Compound  Space group  System  Theory  Remark  Theoretical band gap [eV]  experimental value
monoclinic V2MoS6  C2/m, No. 12  -  HSE06+D3(BJ)  -  0.00  -
hexagonal Y3AuAl3Si2  P-62m, No. 189  -  DFT-LDA  -  0.00  -
trigonal CdZnS2  P3m1, No. 156  -  evGW0@PBEsol  -  2.54  -
tetragonal Nb5Al3  I4/mcm, No. 140  (101) face, 4.5 Å slab  HSE  -  0.00  -
cubic KBaHgSb  F-43m, No. 216  (110) face, 14.4 Å slab  N12-SX  -  1.05  -
tetragonal BaMgAsF  P4/nmm, No. 129  (100) face, 6.5 Å slab  GW (G0W0@r2SCAN)  -  2.48  -
monoclinic Bi5SbS2Te7  Cm, No. 8  -  DFT-LDA  -  0.47  -
hexagonal BaCuSb  P63/mmc, No. 194  -  WC  -  0.00  -
KRhTe2  R3m  (11-20) surface, 10.2 Å film  MVS  doubtful: so small a gap may close between the k-points  0.09  -
Mg2Sc3Ni2  Cmmm  (110) surface, 3.6 Å film  HSE  -  0.00  -
MgScRuIrZn2  P1  -  r²SCAN  -  0.00  -
Pd8Au3  -  (100) film, about 8 Å thick ({510} on the underlying cubic axes)  HSEsol  -  0.00  -
RbNbO3  R3m  -  mBJ  -  3.60  -
Rh2Si  Pnma  -  SCAN+rVV10  -  0.00  -
monoclinic Cd4SSe3  C2/m, No. 12  (010) face, 5.9 Å slab  r2SCAN+SOC  -  0.00  -
orthorhombic IrIn2O6  Pnnm, No. 58  (001) face, 13.1 Å slab  HISS+SOC  -  0.00  -
tetragonal V5Se4  I4/m, No. 87  -  GGA-PBEsol  -  0.00  -
tetragonal K4InBr5  I4/m, No. 87  (001) face, 9.8 Å slab  PBEsol+D3  -  3.16  -
rhombohedral B4PAsSb2  R3m, No. 160  (11-20) face, 7.0 Å slab  r²SCAN  -  0.61  -
tetragonal Ti4CrGe3  I4/mcm, No. 140  (101) face, 8.8 Å slab  HSE  -  0.00  -
Cd4HgSTe4  R3m  -  EV93  -  0.49  -
tetragonal YPd2Si2  I4/mmm, No. 139  (100) face, 12.3 Å slab  MS-PBEl  -  0.00  bulk YPd2Si2 (I4/mmm): band gap 0 eV (a metal, no gap)
rhombohedral SrSn2As2  R-3m, No. 166  (11-20) face, 8.4 Å slab  HISS+SOC  -  0.65  -
RuNi  P3m1  -  HSEsol  -  0.00  -